L12 PtFe3
functional: AM05
density of states within about 0.4 eV of the Fermi energy: 1.159 states/eV per atom
electron spin polarization in an energy window around E_F: -50.97 %
maximum spin magnetic moment on a single atom: 2.697 Bohr magnetons
measured: ordered moment 2.7 μB (for Fe)

PtCo4Mn3 (P-4m2, #115), Ir dopant on a Co site (IrCo) (site 2 of 3), 1 in 16
functional: DFT (PBEsol)
remark: doubtful
energy of substitution: -0.47 eV

IrCo7 (Fm-3m), neutral Co vacancy (next to 10 Co and 2 Ir), 32-atom cell
functional: HISS
remark: doubtful: the cells may be in different spin or electronic states, so their differences needn't come from the stated change
density of states within about 0.4 eV of the Fermi energy: 0.176 states/eV per atom
electron spin polarization in an energy window around E_F: -11.16 %
total magnetization of the cell: 57.77 Bohr magnetons
maximum spin magnetic moment on a single atom: 2.296 Bohr magnetons

Sn3CuNi3 (Cm, #8), (010) face, 4.0 Å film
functional: hybrid DFT (HSE06)
remark: doubtful: it includes the strain energy of another functional's geometry
surface formation energy: 1.12 J m-2

Sn4AuNi (P2_1/c, #14), (001) face, 9.9 Å film
functional: r²SCAN+rVV10
WF: 4.45 eV

Sc2PdGa3 (P63/mmc)
functional: DFT (PBEsol)
compression modulus: 112 GPa

MgIr4 (I4/m), (110) surface, 4.3 Å film
functional: DFT (LDA)
density of states within about 0.2 eV of the Fermi energy: 1.022 states/eV per atom

Au3Mg5 (I4/mcm, #140), (101) face, 11.9 Å film
functional: DFT (LDA)
WF: 4.01 eV

CsH (P63/mmc), neutral H vacancy, 36-atom cell
functional: DFT (r2SCAN)
total magnetization of the cell: 1 Bohr magnetons
maximum spin magnetic moment on a single atom: 0.023 Bohr magnetons

AuPdPt4 (P4/mmm, #123), (110) face, 7.9 Å film
functional: DFT (r2SCAN)
WF: 5.55 eV

ordered Ta0.375Nb0.625P (P1, #1), neutral Nb-on-Ta antisite (NbTa) (site 2 of 2), 32-atom cell, from the pure elements
functional: DFT (r2SCAN)
E_form: -0.16 eV

TaRu2RhAl2 (P4mm), neutral Rh-on-Al antisite (next to 5 Al, 4 Rh, 4 Ru and 1 Ta), 48-atom cell
functional: DFT (PBEsol)
density of states within about 0.4 eV of the Fermi energy: 0.597 states/eV per atom